[DFT-PBEsol] HfAl₃ in C2/m, Si at the Al position (Si_Al) (site 1 of 3), 1 in 24: substitution energy = 0.00 eV
[DFT (r2SCAN)] SnSb₂Te₄, atomically thin sheet: ionization potential (IP) = 4.99 eV
[PBE0@PBE] HfZrS₄ in C2/m, atomically thin sheet, 1 layer: calculated E_g^dir = 2.766 eV
[DFT-PBEsol] Co₃Sn₂S₂ in R3̄m: lattice parameter a = 5.288 Å, cell length c = 12.99 Å; vs measured: a = 5.366, c = 13.173 Å (powder X-ray diffraction)
[DFT-PBE] CaAl₂PbSi in P3m1, (112̄0) surface plane, 4.3 Å film: calculated band gap = 0.75 eV
[DFT-PBEsol] In₂AsP in P3m1, (112̄0) surface plane, 8.4 Å film: surface energy σ = 0.53 J/m^2
[PBE+D3] AlGa₂PAs₂ in P1: hole conductivity effective mass (directional harmonic mean) = 0.187 m0
[DFT-PBEsol] SrAg₂ in Imma, Hf at the Sr position (Hf_Sr), 1 in 8: DOS near E_F (about ±0.4 eV) = 0.525 states/eV per atom
[DFT-PBE] Co₂CSe in Pmn2₁, (1 0 0) surface plane, 7.0 Å film: DOS near E_F (about ±0.2 eV) = 0.543 states/eV per atom
[PET-OMat-S+D3(BJ) (machine-learned potential)] In₂GaAl₃Sb₆ in C2: mean atomic volume = 30.9 Å^3/atom
[DFT-PBEsol] W2Mo in I4/mmm, (001) surface, 18.9 Å film: average distance from each atom to its closest neighbor = 2.684 Å, distance between the top and bottom atomic planes of the slab = 16.95 Å, shortest interatomic distance d_min = 2.612 Å
[Stillinger-Weber (force field)] Zn₅S₄Se in Imm2: mean atomic volume = 20.5 Å^3/atom
[DFT-PBEsol] Cd3SSe2 in P-3m1, Sb substituting for S, 1 in 4 (remark: doubtful: the average over energy may be far from the value at the Fermi level itself, and can even change the other way): DOS near E_F (about ±0.4 eV) = 0.278 states/eV per atom
[DFT (r2SCAN)] Cd2HgS2Se in Cm, (010) surface, 4.1 Å film: E_vac − E_CBM = 3.93 eV
[DFT (r2SCAN)] PtNiAl₃ in P3m1, (112̄0) surface plane, 4.1 Å film (remark: doubtful): DOS near E_F (about ±0.2 eV) = 0.496 states/eV per atom
[optB88-vdW] Sn₆Ge₂SSe₅Te₂ in Pm: ΔE_f = -0.37 eV atom⁻¹